First-principles data

PET-MAD-S 1.6 (machine-learned potential) predicts that CaAlCl6 (calcium aluminum chloride) (space group Fm-3m) (remark: without LO-TO splitting) has a highest phonon wavenumber at q = 0 (without LO–TO splitting) of 333 cm-1.
rVV10 gives C26H8F4N4S2 (space group P2_1/c) (at 1.5 GPa) (remark: doubtful: the gap is so narrow that the bands may be inverted) an effective mass of electrons of 1.51 mₑ.
PBEsol gives the Fe-Co-Pt-Ni compound Fe8Co3Pt2Ni3 (space group Amm2) (+1.6% biaxial strain in the (100) plane) a d_max from Co to its first coordination shell of 2.606 Å and a strain perpendicular to the (100) plane of -1.281 %.
revTPSS predicts that InGa3N3Sb (space group Cm) (+2.4% biaxial strain in the (001) plane) (remark: doubtful) has a near-Fermi-level density of states (DOS, window half-width ≈ 0.2 eV) of 0.149 states/eV per atom.
Stillinger-Weber (force field) predicts that Cd3STe2 (space group P3m1) has a shear modulus (VRH average) of 24.14 GPa, a Hill Young's modulus E_H of 61.94 GPa, a stiffness matrix element C11 of 80.25 GPa, a stiffness matrix element C12 of 32.39 GPa, a stiffness matrix element C13 of 29.01 GPa and a stiffness matrix element C33 of 86.98 GPa.
r²SCAN gives InGa3PSb3 (space group Pmm2) a V/N of 27.9 Å³/atom.
r2SCAN+D3(BJ) predicts that C6H4ClNO2 (space group P-1) (at 3 GPa) (remark: doubtful: the cell isn't fully relaxed) has a V/N of 9.4 Å³/atom. Measurements on C6H4ClNO2 (P-1) at ambient pressure find a volume of 11.01 Å³/atom (90 K, diffraction).
HSE06 gives MnGe2 (space group I4/mmm) a theoretical E_g of 0.00 eV.
PBEsol predicts that the Mg-Pd-Cu compound MgPd5Cu2 (space group I4/mmm) has a near-Fermi-level density of states (DOS, window half-width ≈ 0.2 eV) of 0.924 states/eV per atom, a shear modulus (VRH average) of 52.07 GPa, a Hill Young's modulus E_H of 141.4 GPa, a stiffness matrix element C11 of 211.2 GPa, a stiffness matrix element C12 of 135.2 GPa and a stiffness matrix element C13 of 153.1 GPa.
AM05 predicts that the Sc-Pt-Co-Ga compound Sc2PtCoGa4 (space group Amm2) has a near-Fermi-level density of states (DOS, window half-width ≈ 0.2 eV) of 0.613 states/eV per atom.
SCAN predicts that La2TaNbO8 (lanthanum tantalum niobium oxide) (space group C2) (+0.8% biaxial strain in the (100) plane) (remark: doubtful) has a m_h* (harmonic average over directions) of 1.834 mₑ.
PET-OMAD-S (machine-learned potential) predicts that In3Ga2BN6 (space group P3m1) has a V/N of 12.5 Å³/atom.
MACE-MPA-0 (machine-learned potential) predicts that VRuNiPt (space group Pmmm) (remark: without LO-TO splitting) has a highest phonon wavenumber at q = 0 (without LO–TO splitting) of 212 cm-1.
PBEsol predicts that AgHfNbC (silver hafnium niobium carbide) (space group P2/m) has a near-Fermi-level density of states (DOS, window half-width ≈ 0.2 eV) of 0.355 states/eV per atom, a shear modulus (VRH average) of 88.75 GPa, a Hill Young's modulus E_H of 223.9 GPa, a polycrystalline Poisson's ratio ν (Hill average) of 0.261, a polycrystalline longitudinal sound velocity of 5.118 km/s and a transverse sound velocity v_t of the polycrystalline aggregate of 2.910 km/s.
rev-vdW-DF2 predicts that HfZrSnS3Se3 (space group Cm) has a median optical transition energy E_med of 3.068 eV.
MS-PBEl gives TiSn2NbSe3S5 (space group Pm) a near-Fermi-level density of states (DOS, window half-width ≈ 0.4 eV) of 0.235 states/eV per atom.
r2SCAN+SOC gives La2Y2PtCu3 (space group Cm) a near-Fermi-level density of states (DOS, window half-width ≈ 0.4 eV) of 0.803 states/eV per atom.
r2SCAN+D3(BJ) gives NOCl (space group Pnma) a V/N of 18.0 Å³/atom.
r²SCAN gives CdHg2Zn2Se5 (cadmium mercury zinc selenide) (space group R3m) a stiffness matrix element C33 of 101.7 GPa, a stiffness matrix element C44 of 15.15 GPa, a polycrystalline Poisson's ratio ν (Hill average) of 0.352, a polycrystalline longitudinal sound velocity of 3.474 km/s, a transverse sound velocity v_t of the polycrystalline aggregate of 1.658 km/s and a Θ_D (elastic) of 186.1 K.
PET-OMat-S (machine-learned potential) predicts that the Sc-Fe-Ru-Pd compound Sc8Fe3RuPd4 (space group I4/mmm) (-0.5% uniaxial strain along [001]) has a V/N of 16.8 Å³/atom.
PBEsol predicts that Mg5Se4Te (space group I4/mmm) has an extinction coefficient at 193 nm of 2.454.
HSE06 gives Sn4Hg2S3Te3 (space group Pm) a shortest bond length from Hg to its first coordination sphere of 2.522 Å and a d_max from Hg to its first coordination shell of 2.533 Å.
MACE-MPA-0 (machine-learned potential) gives Pt4Cu3Sn (space group I4/mmm) a K_0 of 175 GPa.
LDA+U gives Ni6SiC2F6 (space group P-31m) a near-Fermi-level density of states (DOS, window half-width ≈ 0.4 eV) of 0.123 states/eV per atom.